Calculated properties

| Crystal | Space group | System | Theory | Remark | Result | experimental value |
|---|---|---|---|---|---|---|
| HAlO2 | Pmn21 | - | DFT-PBEsol | doubtful | static dielectric constant 12.2 | - |
| trigonal SrMn₂As₂ | P-3m1, trigonal | - | DFT-PBEsol | not the ground state | D(E) averaged from about 0.2 eV below to about 0.2 eV above E_F 0.737 states/eV per atom; degree of spin polarisation around E_F 0.96 %; maximum local spin moment 2.289 μB | SrMn2As2 (trigonal CaAl2Si2-type, P-3m1): ordered moment = 3.6 μB (for Mn, neutron diffraction) |
| trigonal RuNiCu | P3m1, trigonal | lattice parameters set to CoNiCu values | DFT-PBEsol | - | (ρλ)_c 8.244 10⁻¹⁶ Ω m² | - |
| cubic Ta₃TiC₄ | Pm-3m, cubic | - | DFT-PBEsol | - | formation energy -0.79 eV atom⁻¹ | - |
| GeSi2C2Sn | Imm2 | - | MACE-MPA-0 (machine-learned potential) | - | formation energy 0.18 eV atom⁻¹ | - |
| tetragonal Sr₂HfSnO₆ | P4/mmm, tetragonal | - | DFT-PBEsol | - | volume per atom 13.6 Å3/atom | - |
| hexagonal Lu₂InGaO₆ | P-6m2, hexagonal | - | DFT-PBEsol | - | D_calc 8.185 g cm⁻³; average nearest-neighbor distance ⟨d_NN⟩ 2.049 Å; unit-cell parameter a 3.525 Å | - |
| orthorhombic Rb₂Pd₃Se₄ | Fddd, orthorhombic | - | DFT-PBEsol | - | d_max from Se to its first coordination shell 2.460 Å | - |
| WCr3N4 | P-6m2 | -2.4% biaxial strain in the (11-20) plane | DFT-PBE | doubtful | unit-cell parameter a 2.733 Å; c lattice constant 10.30 Å; D_calc 9.676 g cm⁻³; average nearest-neighbor distance ⟨d_NN⟩ 2.021 Å; shortest center-to-vertex distance in the W coordination polyhedron 2.087 Å; d_max from W to its first coordination shell 2.110 Å | - |
| Al4NPAs2 | Cm | - | DFT-PBEsol | without LO-TO splitting | maximum zone-center phonon frequency (no LO-TO splitting) 594 1/cm | - |
| PbS | F-43m | - | DFT (LDA) | - | computed band gap 0.45 eV | PbS (phase not stated): band gap = 0.4 eV (298 K, depends on assumed effective masses, p-n junction measurements) |
| beta-tin selenide | Cmcm, orthorhombic | uniaxial strain ∥ [001]: +0.8% | rev-vdW-DF2 | - | E_strained − E_unstrained 0.278 meV per atom; applied uniaxial stress (σ > 0 for tension) 0.430 GPa | - |
| orthorhombic AlB₃N₃P | Imm2, orthorhombic | at 1.5 gigapascals | GFN1-xTB (tight binding) | - | hole eff. mass (directional harmonic avg.) 1.047 m₀ | - |
| CrFeZnAl | P4mm | - | DFT-PBEsol | - | total DOS at the Fermi energy 0.531 states/eV per atom; average Fermi velocity 2.634 10⁵ m/s; degree of spin polarisation around E_F -45.79 %; maximum local spin moment 3.133 μB | - |
| Ba2CuS3 | P-6 | - | PBE+D3(BJ) | - | total DOS at the Fermi energy 1.627 states/eV per atom | - |
| orthorhombic In₂PAs | Pmn2₁, orthorhombic | [010]–[001] shear strain: +0.75% | DFT-HSE06 | - | computed min. direct gap 0.907 eV | - |
| NbSe₂ (niobium diselenide) | - | freestanding sheet | WC | - | D(E) averaged from about 0.2 eV below to about 0.2 eV above E_F 0.910 states/eV per atom | - |
| monoclinic Li₃CuB₄C₄ | P2/m, monoclinic | - | DFT-PBE | - | formation energy -0.25 eV atom⁻¹ | - |
| tetragonal SrMnSbF | P4/nmm, tetragonal | +0.75% (001) biaxial strain | DFT-r2SCAN | - | lattice strain Δd/d_0 of the (001) planes -0.839 % | - |
| hexagonal TaCrMo₂N₄ | P-6m2, hexagonal | uniaxial strain ∥ [11-20]: -1.5% | DFT-PBEsol | - | unit-cell parameter a 2.819 Å; c lattice constant 11.14 Å; D_calc 10.52 g cm⁻³; average nearest-neighbor distance ⟨d_NN⟩ 2.115 Å; shortest center-to-vertex distance in the Ta coordination polyhedron 2.161 Å; d_max from Ta to its first coordination shell 2.171 Å | - |
| tetragonal Hf₂Mo₃N₅ | I4/mmm, tetragonal | - | DFT-PBEsol | - | volume per atom 10.5 Å3/atom | - |
| MoPt2-type VPt₂ | - | +2.4% biaxial strain parallel to (100), zero out-of-plane strain | LAK | - | D(E) averaged from about 0.2 eV below to about 0.2 eV above E_F 0.652 states/eV per atom; average Fermi velocity 5.014 10⁵ m/s | - |
| monoclinic KFeSSe | Cc, monoclinic | +3.6% (001) biaxial strain | DFT-PBE | not the ground state | net spin moment 0.68 μ_B/atom | - |
| rocksalt hafnium carbide | Fm-3m, cubic | uniaxial strain ∥ [001]: -1% | MACE-MPA-0 (machine-learned potential) | - | wavenumber of the lowest-lying optical phonon at the Brillouin zone centre (negative if imaginary) 382.2 1/cm | - |